First-principles data

Task: estimate the PBE+D3 result for the Si_As defect in ordered In0.5Ga0.5P0.5As0.5 (space group #24) (substitution level 1/8) (remark: doubtful: it includes the strain energy of another functional's geometry).
Answer: substitution energy 1.45 eV

Task: estimate the DFT-LDA result for HfZr5N6 (space group #12).
Answer: density of states within about 0.4 eV of the Fermi level 0.318 states/eV per atom

Q: What does PET-OMat-S (machine-learned potential) give for the N_i^0 defect in GeSi2N4 (space group #11) (28-atom supercell, referenced to the pure elements)?
A: The defect formation energy is 4.96 eV.

Q: What does MS2 give for ZrO2 (space group #29)?
A: The calculated widest gap near the Fermi level is 4.175 eV and the calculated gap between filled and empty levels is 4.175 eV.
As measured, ZrO2 (phase not stated) has a band gap of 5.6 eV (nominal reported gap).

Q: What does DFT (PBEsol) give for NaBa2O6Cl (space group #225)?
A: The shear modulus (Hill average) is 54.29 GPa, the Young's modulus (Hill average) is 136.6 GPa, the elastic constant C11 is 158.4 GPa, the elastic constant C12 is 62.15 GPa, the elastic constant C44 is 58.84 GPa and the highest zone-centre vibration of the computed cell is 628.5 cm⁻¹.

Q: What does DFT (PBEsol) give for the V_N^0 defect (site 4 of 4) in Sc6InN7 (space group #12) (periodic cell with 42 atoms)?
A: The calculated widest gap near the Fermi level is 0.816 eV and the calculated gap between filled and empty levels is 0.000 eV.

Q: What does SCAN give for β-TaNO(001) (t_film = 10.3 Å)?
A: The calculated band gap is 2.12 eV.
As measured, bulk TaNO (P21/c) has a band gap of 2.4 eV (powder, diffuse reflectance).

Task: estimate the DFT (PBE) result for 4H-Ag(0001) (t_film = 16.7 Å).
Answer: surface energy 0.72 J/m²
Measurements on Ag (Fm-3m) find a mean surface energy of 1.14 J/m².

Task: estimate the PBE+D3 result for a nanosheet of Sb2Se2Te (space group #160) (1L) (remark: doubtful: it includes the strain energy of another functional's geometry).
Answer: energy of formation -0.16 eV per atom

Q: What does PBE+D3 give for Al5GaN6(10-10) (space group #157) (t_film = 14.1 Å)?
A: The electron affinity is 2.90 eV.

Q: What does r2SCAN meta-GGA give for AuCuSnBi(11-20) (space group #156) (t_film = 4.4 Å)?
A: The density of states within about 0.2 eV of the Fermi level is 0.328 states/eV per atom.

Task: estimate the DFT (PBEsol) result for a neutral N-on-C antisite in TiHfCN (space group P4/mmm) (under -1% of biaxial strain in the (001) plane (on the ordered crystal's own axes), 32-atom cell).
Answer: density of states within about 0.4 eV of the Fermi level 0.285 states/eV per atom

Q: What does r2SCAN meta-GGA give for C11b NbSi2(001) (t_film = 12.2 Å)?
A: The density of states within about 0.2 eV of the Fermi level is 0.337 states/eV per atom.

Q: What does DFT (PBE) give for ordered W0.25Mo0.75(110) (space group #123) (t_film = 4.5 Å)?
A: The mean distance to the nearest neighbour is 2.575 Å, the distance between the film's outermost nuclei is 2.080 Å and the shortest distance between two atoms is 2.574 Å.

Task: estimate the DFT (PBEsol) result for the V_N^0 defect in rock-salt ScN (space group #225) (periodic cell with 32 atoms).
Answer: density of states within about 0.4 eV of the Fermi level 0.148 states/eV per atom

Q: What does PBE+D3(BJ) give for the S_W^0 defect (site 1 of 2) in SnW2MoS8 (space group #156) (periodic cell with 36 atoms)?
A: The density of states within about 0.4 eV of the Fermi level is 0.143 states/eV per atom.